When ordered PdGe<sub>0.5</sub>Si<sub>0.5</sub> in Pmn2<sub>1</sub>, No. 31 is calculated with rSCAN, the electronic DOS in a window of about ±0.4 eV centered on the Fermi energy is 0.256 states/eV per atom.

We ran SevenNet-l3i5 (machine-learned potential) on a neutral N vacancy (site 3 of 5) in TaHf5CN5 in P3m1 (36-atom cell, from the pure elements) and found that its formation enthalpy is 3.47 eV.

When CsRbSr2Cl6 in Amm2 is calculated with PBE, the polycrystalline transverse sound velocity is 1.601 km/s, the Debye temperature from elastic wave velocities is 163.7 K and the directional harmonic mean hole mass ⟨1/m<sub>h</sub>*⟩⁻¹ is 1.811 mₑ.

We ran PBE on Sn substituting for Sb in Mg6GaSb in Pmm2 (1 in 4) and found that its electronic DOS in a window of about ±0.4 eV centered on the Fermi energy is 0.431 states/eV per atom.

When ordered AgGaS<sub>1.5</sub>Te<sub>0.25</sub>Se<sub>0.25</sub> in P1, No. 1 is calculated with PET-OMat-S (machine-learned potential), the G<sub>H</sub> is 19.04 GPa, the Hill Young's modulus E<sub>H</sub> is 51.06 GPa, the largest normal-mode wavenumber at the simulation cell's Brillouin-zone center is 329.1 cm^-1 and the mixing energy relative to Ag<sub>2</sub>Ga<sub>2</sub>S<sub>3</sub>Se and Ag<sub>2</sub>Ga<sub>2</sub>S<sub>3</sub>Te in the C2 structure is 2.268 meV/atom.

When a GaAl<sub>2</sub>Bi<sub>3</sub>(0 1 0) slab in Imm2, No. 44 (d<sub>slab</sub> = 20.2 Å) is calculated with r2SCAN+D4, the EA is 4.12 eV.

We ran MS2 on Ag<sub>2</sub>SbPS<sub>6</sub> in Cm, No. 8 and found that its conduction-band effective mass is 0.76 mₑ.

We ran PET-MAD-S 1.6 (machine-learned potential) on neutral selenium on the sulfur site in a sheet of WSSe (36-atom simulation cell, biaxially strained in-plane by -1%, relative to the pure elements) and found that its formation enthalpy is 0.46 eV.

We ran LDA on a neutral Ta vacancy in Ta2NbAl9 in C2/m (24-atom cell) and found that its electronic DOS in a window of about ±0.4 eV centered on the Fermi energy is 0.219 states/eV per atom.

We ran PET-OMat-S (machine-learned potential) on Y<sub>2</sub>Sc<sub>5</sub>N<sub>7</sub> in R-3m, No. 166 and found that its elastic tensor component C<sub>44</sub> is 134.1 GPa and its ν<sub>H</sub> is 0.197.

We ran PBEsol on the (101) surface of NaMgAs in P4/nmm (11.2 Å film) and found that its mean nearest-neighbor separation is 2.745 Å, its film thickness (nucleus to nucleus) is 10.94 Å and its shortest interatomic distance d<sub>min</sub> is 2.545 Å.

When a substitutional arsenic impurity at the tellurium site in TlBiSeTe in R3m, No. 160 (1 out of 7) is calculated with PBEsol, the cell parameter a is 4.346 Å, the lattice parameter c is 22.45 Å, the average nearest-neighbor distance at the 6-coordinate dopant site is 3.056 Å and the ΔV<sub>atom</sub>/V<sub>atom</sub> is -3.122 %.

When the (11-20) surface of CoFe in P-6m2 (4.9 Å film) is calculated with PBE (remark: doubtful), the electronic DOS in a window of about ±0.2 eV centered on the Fermi energy is 2.812 states/eV per atom.

We ran PBEsol on the (010) surface of MgScGe2 in Amm2 (6.1 Å film) and found that its work function Φ is 4.07 eV.

When Mo<sub>3</sub>GeSi<sub>5</sub> in Cm, No. 8 is calculated with PET-OMAD-S (machine-learned potential), the volume per atom is 13.5 Å³ per atom.

When neutral interstitial magnesium in B4 magnesium sulfide ((0001)-oriented, in-plane biaxial strain of +1.6%, supercell size 36 atoms) is calculated with PBEsol, the largest displacement magnitude among host-lattice atoms is 0.362 Å.

We ran PBE on Ge5Si2C in P3m1 and found that its electronic DOS in a window of about ±0.2 eV centered on the Fermi energy is 0.066 states/eV per atom.

When a thin film exposing the (100) face of Ni<sub>2</sub>Ag<sub>3</sub> (thickness ≈ 8 Å, Au substituted for the outermost Ag) is calculated with PBE, the work function Φ is 4.93 eV.

When a substitutional germanium impurity at the iron site in Co<sub>3</sub>NiFe<sub>8</sub> in Pm-3m, No. 221 (1 out of 16) is calculated with r²SCAN, the electronic DOS in a window of about ±0.4 eV centered on the Fermi energy is 0.525 states/eV per atom, the spin polarization P close to the Fermi level is -49.65 %, the M<sub>tot</sub> per cell is 53.79 Bohr magnetons and the highest spin magnetic moment among all atomic sites is 3.000 Bohr magnetons.

We ran PBE on a neutral vacancy on the gold sublattice in CoAuSi<sub>4</sub> in C2/m, No. 12 (24-atom supercell, -0.8% in-plane biaxial strain, (10-10)-oriented in the ordered crystal's frame) and found that its electronic DOS in a window of about ±0.4 eV centered on the Fermi energy is 0.294 states/eV per atom.

When a two-dimensional (2D) nanosheet of ZrSnS<sub>2</sub>TeSe is calculated with PBEsol, the mean nearest-neighbor separation is 2.644 Å, the thickness t measured between outermost atomic centres is 3.800 Å, the cell parameter a is 7.360 Å, the lattice constant b is 13.44 Å, the avg. distance from Se to its 3 NNs is 2.716 Å and the avg. distance from Te to its 3 NNs is 2.894 Å.

When a two-dimensional (2D) nanosheet of alpha-magnesium chloride in R-3m, No. 166 (4 layers thick) is calculated with HSE06@PBE, the calculated direct band gap is 7.085 eV. In experiments on bulk MgCl2 (R-3m), the band gap is 9.2 eV.

We ran PBEsol+D3(BJ) on face-centered cubic magnesium and found that its calculated energy band gap is 0.00 eV. In the lab, Mg (P63/mmc) shows a band gap of 0 eV (a metal, no gap).

When the (100) surface of WMo2 in Fmmm (4.7 Å film) is calculated with WC, the electronic DOS in a window of about ±0.2 eV centered on the Fermi energy is 1.471 states/eV per atom.

When a fluorite-type cobalt disilicide(1 1 1) slab in Fm-3m, No. 225 (d<sub>slab</sub> = 12.3 Å) is calculated with SevenNet-0 (machine-learned potential), the γ<sub>surf</sub> is 0.86 J m-2.

When neutral selenium on the tellurium site (site 2 of 7) in ordered WSe<sub>0.25</sub>Te<sub>1.75</sub> in Pm, No. 6 (24 atoms/cell) is calculated with rVV10, the mean outward relaxation of the nearest neighbours around the defect is -0.045 Å and the largest displacement magnitude among host-lattice atoms is 0.047 Å.

We ran PBE+D3(BJ) on a two-dimensional (2D) nanosheet of Bi<sub>2</sub>InSbTe<sub>6</sub> in Cm, No. 8 (1L) (remark: doubtful) and found that its directional harmonic mean hole mass ⟨1/m<sub>h</sub>*⟩⁻¹ is 0.304 mₑ.

When a substitutional silicon impurity at the phosphorus site in wurtzite boron phosphide (1 out of 18) is calculated with PBEsol, the substitutional energy is 1.58 eV.

We ran r²SCAN on a substitutional sulfur impurity at the phosphorus site in zinc blende aluminum phosphide (1 out of 27) and found that its cell parameter a is 5.467 Å, its average nearest-neighbor distance at the 4-coordinate dopant site is 2.438 Å and its ΔV<sub>atom</sub>/V<sub>atom</sub> is -0.357 %.

When a Nb<sub>2</sub>Se<sub>3</sub>(0 1 0) slab in P2<sub>1</sub>/m, No. 11 (d<sub>slab</sub> = 5.2 Å) is calculated with PBE, the ionization potential is 4.71 eV.

When a c-boron arsenide(1 1 0) slab (d<sub>slab</sub> = 8.5 Å) is calculated with r2SCAN+D3(BJ) (remark: doubtful: it includes the strain energy of another functional's geometry), the γ<sub>surf</sub> is 1.84 J m-2.

We ran r²SCAN on the (11-20) surface of ZrTi3N4 in R-3m (7.7 Å film) and found that its work function Φ is 2.74 eV.